Calculated properties

1. SnBi [I-4m2], (100) surface, 18.6 Å film: r²SCAN density of states within about 0.2 eV of the Fermi level 0.469 states/eV per atom
2. FePtNi6 [P4/mmm]: MACE-MPA-0 (machine-learned potential) bulk modulus 212 GPa
3. AgInTi2 [P4mm], neutral missing Ag atom (v_{Ag}), calculated in a cell of 32 atoms: r2SCAN+SOC density of states within about 0.4 eV of the Fermi level 0.856 states/eV per atom
4. Cu, (110) facet, 5.0 Å thick film: GGA-PBE work function 4.46 eV; vs expt.: work function = 4.7 eV (fcc, (110) face)
5. AsGaInSb [R3m], Ge at the Sb position (Ge_{Sb}), 1-in-7 replacement: GGA-PBE density of states within about 0.4 eV of the Fermi level 0.157 states/eV per atom
6. BiSbSe3, isolated sheet: GGA-PBE electron affinity 5.10 eV
7. Al3NbPt2 [Pmc2_1], (110) facet, 11.2 Å thick film: GGA-PBE mean distance to the nearest neighbour 2.538 Å, distance between the film's outermost nuclei 9.757 Å, shortest distance between two atoms 2.438 Å
8. AsSe3Tl3 [R3m]: GGA-PBEsol formation energy -0.26 eV/atom
9. A-type Lu2O3 [P-3m1], (0001) surface, 11.4 Å film: HSEsol electron affinity 2.44 eV; vs expt.: Lu2O3 (Ia-3): electron affinity = 2 eV
10. Se3Zr [P2_1/m], neutral Se self-interstitial (Se_{i}), supercell size: 32 atoms, chemical potential limit: Se-rich: DFT-LDA (remark: doubtful: it includes the strain energy of another functional's geometry) formation energy 1.63 eV
11. Al2AsP [R3m], (11-20) facet, 13.8 Å thick film: DFT-LDA (remark: doubtful: it includes the strain energy of another functional's geometry) surface energy 1.02 J/m2
12. rutile GeO2 [P42/mnm], neutral O vacancy, 24-atom cell, Ge-rich: DFT-LDA (remark: doubtful: it includes the strain energy of another functional's geometry) formation energy 2.20 eV
13. MoS3Se2TeW2, isolated sheet: WC (remark: doubtful) electron affinity 3.63 eV
14. S2Zr [Pca2_1], (100) facet, 6.4 Å thick film: HSE ionization energy 4.92 eV; vs expt.: S2Zr (P-3m1): ionisation energy = 6.9 eV (single crystal, (001) face, photoemission threshold)
15. Mg2CaSn2S5 [I4/mmm], (100) surface, 6.0 Å film: GGA-PBE surface energy 0.66 J/m2
16. CuPt-ordered AsGa2P, Cd at the Ga position (Cd_{Ga}) (next to 3 As and 1 P), 1-in-14 replacement: PET-OMAD-S+D3(BJ) (machine-learned potential) substitution energy 1.34 eV